{"compound": "YSr2", "space_group": "R-3m, #166", "system": "lattice fixed to that of Sr2Ca", "method": "r2SCAN", "ρ(300 K) [micro-ohm cm]": 163.2}
{"compound": "ScRh2PtB", "space_group": "P4/mmm", "method": "HSE06", "bulk modulus B_0 [GPa]": 218}
{"compound": "La2InSi", "space_group": "Fm-3m", "method": "PBEsol", "mean density of states in a window of roughly ±0.2 eV centred on E_F [states/eV per atom]": 0.882, "average electron speed at the Fermi level [10⁵ m/s]": 3.815, "direction-averaged Drude plasma frequency [eV]": 4.156, "mean ρ_0 × λ over crystal directions [10⁻¹⁶ Ω m²]": 14.90}
{"compound": "Cu2SrSe2", "space_group": "P-3m1, #164", "method": "HISS+SOC", "softest optical mode frequency at q = 0 (negative if unstable) [cm^-1]": 53.37}
{"compound": "AlAg2Sc3", "space_group": "P-3m1, #164", "method": "GAM", "calculated bandgap [eV]": 0.00}
{"compound": "Zn2Cd3S4Se", "space_group": "R3m, #160", "method": "HSE06", "remark": "without LO-TO splitting", "highest-frequency Γ mode without LO–TO splitting [cm^-1]": 330}
{"compound": "PbRaLi2Se4", "space_group": "I-42m, #121", "method": "HSE06", "calculated bandgap [eV]": 1.72}
{"compound": "BiCa2ScO6", "space_group": "R3, #146", "method": "SevenNet-0 (machine-learned potential)", "softest optical mode frequency at q = 0 (negative if unstable) [cm^-1]": 155.6}
{"compound": "TiZnSc2O6", "space_group": "R-3, #148", "method": "HSE06", "softest optical mode frequency at q = 0 (negative if unstable) [cm^-1]": 115.1}
{"compound": "Zn5MgS2Se2Te2", "space_group": "C2, #5", "method": "MACE-MPA-0 (machine-learned potential)", "ΔE_f [eV/atom]": -0.73}
{"compound": "CuNb2", "space_group": "I4/mcm, #140", "method": "r2SCAN", "bulk resistivity × MFP, c direction [10⁻¹⁶ Ω m²]": 15.65}
{"compound": "GaBi2O4F", "space_group": "C2/m, #12", "method": "PBEsol", "bulk modulus B_0 [GPa]": 102}
{"compound": "Ru2CaS5O", "space_group": "Cm, #8", "method": "HSE12", "calculated bandgap [eV]": 0.00}
{"compound": "WMn2", "space_group": "C2/m, #12", "method": "PBEsol", "lattice parameter along the a axis [Å]": 9.446, "b-axis length [Å]": 2.963, "lattice constant c [Å]": 5.644, "volumetric mass density [g cm⁻³]": 13.01, "mean distance to the closest neighbouring atom [Å]": 2.486, "∠(a, c) of the conventional cell [degrees]": 108.3}
{"compound": "PdTiGe", "space_group": "P-62m, #189", "system": "+3.6% equibiaxial strain in (0001), other strain components zero", "method": "SevenNet-0 (machine-learned potential)", "softest optical mode frequency at q = 0 (negative if unstable) [cm^-1]": 50.01}
{"compound": "orthorhombic SnTi3", "experimental value": "a = 5.87, b = 10.37, c = 4.76 Å (93 K, powder X-ray diffraction, on the paper's own axes); SnTi3 (P63/mmc): density = 6 g/cm³", "method": "r2SCAN", "lattice parameter along the a axis [Å]": 5.732, "b-axis length [Å]": 10.50, "lattice constant c [Å]": 4.735, "volumetric mass density [g cm⁻³]": 6.117, "mean distance to the closest neighbouring atom [Å]": 2.818}
{"compound": "GaIn2Sb3", "space_group": "P3m1, #156", "method": "r2SCAN", "ΔE_f [eV/atom]": -0.22}
{"compound": "Zn2Ag3Ta", "space_group": "P4/mmm, #123", "method": "PBEsol", "mean density of states in a window of roughly ±0.2 eV centred on E_F [states/eV per atom]": 0.399, "G_VRH [GPa]": 38.44, "Young's modulus (Voigt–Reuss–Hill average) [GPa]": 105.2, "elastic stiffness constant C11 [GPa]": 186.8, "elastic stiffness constant C12 [GPa]": 102.9, "elastic stiffness constant C13 [GPa]": 118.3}
{"compound": "In2TiSc5N2", "space_group": "I4/mmm, #139", "method": "r2SCAN", "atomic volume [Å3/atom]": 17.2}
{"compound": "La2PdCuGe2", "space_group": "P-6m2", "system": "at 6 GPa", "method": "HSE06", "softest optical mode frequency at q = 0 (negative if unstable) [cm^-1]": -39.18}
{"compound": "Ti2Si", "space_group": "Immm", "system": "on the lattice of Ti2Ga", "method": "HSE06", "calculated bandgap [eV]": 0.00}
{"compound": "TaMo3", "space_group": "Immm", "method": "r2SCAN+SOC", "atomic volume [Å3/atom]": 16.1}
{"compound": "CdMgY2Cs2Se6", "space_group": "Amm2, #38", "method": "PBEsol", "orientationally averaged effective hole mass (harmonic average) [mₑ]": 0.538, "G_VRH [GPa]": 15.29, "Young's modulus (Voigt–Reuss–Hill average) [GPa]": 37.95, "Poisson's ratio ν_H in the Hill approximation": 0.241, "polycrystalline longitudinal sound velocity [km s⁻¹]": 3.062}
{"compound": "RhZnF6", "space_group": "R-3, #148", "method": "r2SCAN", "volumetric mass density [g cm⁻³]": 4.794, "mean distance to the closest neighbouring atom [Å]": 1.931, "lattice parameter along the a axis [Å]": 4.979, "lattice constant c [Å]": 13.66, "Zn-site bond length averaged over the 6 nearest neighbours [Å]": 2.015}